Computed values

Q: What does r²SCAN give for monoclinic Ca2Pd2Sb [C2/c, #15]?
A: The V/N is 22.5 Å3/atom.

Task: estimate the r²SCAN result for rhombohedral LiTl2SbO6 [R3, #146].
Answer: V/N 12.5 Å3/atom

Q: What does r2SCAN+rVV10 give for Rb6BrCl5 [C2/m]?
A: The V/N is 35.9 Å3/atom.

Task: estimate the r²SCAN result for monoclinic Y2Ni2Si [C2/c, #15].
Answer: V/N 17.8 Å3/atom

Q: What does r2SCAN+U give for triclinic Ba2YbUO6 [P-1, #2]?
A: The V/N is 16.2 Å3/atom.

Task: estimate the r2SCAN+rVV10 result for Mn3Si2Te6 [P-31c].
Answer: V/N 27.6 Å3/atom

Task: estimate the r2SCAN+U result for monoclinic RaSrCuO3 [C2/m, #12].
Answer: V/N 16.4 Å3/atom

Task: estimate the r2SCAN+U+rVV10 result for triclinic K2CdFeCl6 [P-1, #2].
Answer: V/N 24.8 Å3/atom

Q: What does r2SCAN+rVV10 give for Y6P2Te3S [C2/m]?
A: The V/N is 25.4 Å3/atom.

Q: What does r²SCAN give for tetragonal MoCrRh2 [I4/mmm, #139]?
A: The V/N is 13.9 Å3/atom.

Task: estimate the r²SCAN result for ferroelectric perovskite CdTiO3 [Pna2_1, #33].
Answer: V/N 11.0 Å3/atom
As measured, it has a volume of 11.03 Å³/atom (diffraction).

Q: What does r2SCAN+rVV10 give for monoclinic TmScIn2Te4 [P2/m, #10]?
A: The V/N is 31.2 Å3/atom.